{"compound": "HfLi2K2Se4", "space_group": "C2/m, monoclinic", "method": "DFT-PBEsol", "Hill-averaged shear modulus GH [GPa]": 21.14, "Hill-averaged Young's modulus [GPa]": 52.48, "νH": 0.241, "polycrystalline longitudinal sound velocity [km s⁻¹]": 3.672, "polycrystalline transverse sound velocity [km s⁻¹]": 2.144}
{"compound": "Ag2CuAsO4", "space_group": "I-4", "method": "DFT-PBEsol", "remark": "without LO-TO splitting", "highest-frequency Γ mode without LO–TO splitting [1/cm]": 683}
{"compound": "ordered Hf0.25Zr0.75O2", "space_group": "C222, orthorhombic", "method": "DFT-r2SCAN", "average volume per atom [Å^3/atom]": 14.3}
{"compound": "PbB2O3F2", "space_group": "P31m, trigonal", "method": "BEEF-vdW", "reciprocal of the direction-averaged inverse hole effective mass [m₀]": 2.022}
{"compound": "GaCu2Ge3", "space_group": "P-4m2, tetragonal", "method": "DFT-PBEsol", "wavenumber of the lowest-lying optical phonon at the Brillouin zone centre (negative if imaginary) [1/cm]": 23.87, "e-ph resistivity at room temperature (I ∥ ab) [μΩ·cm]": 13.18, "phonon contribution to the c-axis resistivity at room temperature [μΩ·cm]": 12.39, "EPC constant λ": 0.646, "300 K electron mean free path [nm]": 7.563}
{"compound": "ordered MoGe0.4Si0.6", "space_group": "P4/mmm, tetragonal", "method": "DFT-PBEsol", "density of states N(E) averaged over approximately EF ± 0.2 eV [states/eV per atom]": 0.978}
{"compound": "V2WMo", "space_group": "Fm-3m", "system": "at 1.5 GPa", "method": "DFT (LDA)", "wavenumber of the lowest-lying optical phonon at the Brillouin zone centre (negative if imaginary) [1/cm]": 200.2}
{"compound": "NiSrTeO6", "space_group": "P312, trigonal", "method": "r²SCAN+rVV10", "ΔHf [eV atom⁻¹]": -1.71}
{"compound": "ordered In0.2Ga0.8As0.4Sb0.6", "space_group": "Imm2, orthorhombic", "system": "+2% biaxial strain in (001), no Poisson relaxation", "method": "DFT-PBEsol", "wavenumber of the lowest-lying optical phonon at the Brillouin zone centre (negative if imaginary) [1/cm]": 42.54}
{"compound": "WAl2O6", "space_group": "P-31m, trigonal", "system": "at 2.5 gigapascals", "method": "DFT-r2SCAN", "wavenumber of the lowest-lying optical phonon at the Brillouin zone centre (negative if imaginary) [1/cm]": 268.0, "lattice thermal conductivity (κxx + κyy + κzz)/3 at room temperature [W/(m K)]": 25.76, "lattice thermal conductivity perpendicular to the c axis at room temperature [W/(m K)]": 24.14, "phonon thermal conductivity along the c-axis at room temperature [W/(m K)]": 29.00, "average lattice thermal conductivity of the isotopically pure crystal at room temperature [W/(m K)]": 26.06}
{"compound": "PtIr", "space_group": "R-3m, rhombohedral", "method": "DFT-HSE06", "average volume per atom [Å^3/atom]": 14.6}
{"compound": "Cu2BeSiS4", "space_group": "I-42m, tetragonal", "system": "(100) in-plane biaxial strain of +3%", "method": "DFT-r2SCAN", "average volume per atom [Å^3/atom]": 17.0}
{"compound": "MAX-phase GaMo2C", "method": "r²SCAN+SOC", "average volume per atom [Å^3/atom]": 13.2}
{"compound": "Ga3Y2N5", "space_group": "Imm2, orthorhombic", "method": "DFT-PBEsol", "Hill-averaged shear modulus GH [GPa]": 74.16, "Hill-averaged Young's modulus [GPa]": 190.2, "νH": 0.282, "polycrystalline longitudinal sound velocity [km s⁻¹]": 6.373, "polycrystalline transverse sound velocity [km s⁻¹]": 3.511}
{"compound": "LiAg2Al3Te6", "space_group": "P31m", "method": "PET-OMAD-S (machine-learned potential)", "ΔHf [eV atom⁻¹]": -0.33}
{"compound": "LaMgNO", "space_group": "Pmc21, orthorhombic", "method": "DFT-PBEsol", "computed bandgap energy [eV]": 0.93}
{"compound": "BaNaP", "space_group": "P4/nmm, tetragonal", "method": "PET-OMat-S (machine-learned potential)", "K0 [GPa]": 32}
{"compound": "AlIn2BP4", "space_group": "Amm2, orthorhombic", "method": "PET-OMat-S (machine-learned potential)", "average volume per atom [Å^3/atom]": 20.8}
{"compound": "ordered Mg0.4Cd0.6Te", "space_group": "I-4m2, tetragonal", "system": "under uniaxial strain of +2.4% in the [100] direction", "experimental value": "Mg0.4Cd0.6Te (alloy, F-43m): band gap 2.35 eV (film, 5 K)", "method": "DFT-HSE06", "computed minimum vertical band gap [eV]": 2.051}
{"compound": "ordered Ga0.5Al0.5P", "space_group": "P-4m2, tetragonal", "system": "(110) in-plane biaxial strain of -2.4%", "method": "PET-OMat-S (machine-learned potential)", "lattice thermal conductivity (κxx + κyy + κzz)/3 at room temperature [W/(m K)]": 40.13, "lattice thermal conductivity perpendicular to the c axis at room temperature [W/(m K)]": 45.39, "phonon thermal conductivity along the c-axis at room temperature [W/(m K)]": 29.61, "average lattice thermal conductivity of the isotopically pure crystal at room temperature [W/(m K)]": 41.21}
{"compound": "ZrGeO4", "space_group": "Cmmm", "system": "-3% biaxial strain in the (001) plane", "method": "DFT (LDA)", "computed minimum vertical band gap [eV]": 1.164}
{"compound": "AlY2N3", "space_group": "Immm, orthorhombic", "system": "+2.4% biaxial strain in (010), no Poisson relaxation", "method": "PET-OMat-S (machine-learned potential)", "strain energy Es [meV atom⁻¹]": 17.74, "mean biaxial stress (tension positive) [GPa]": 8.591}
{"compound": "BiAuCsRb", "space_group": "Ama2, orthorhombic", "method": "DFT-PBEsol", "computed bandgap energy [eV]": 0.88}
{"compound": "GaCuCaBa", "space_group": "R3m, rhombohedral", "method": "DFT-PBEsol", "average volume per atom [Å^3/atom]": 31.0}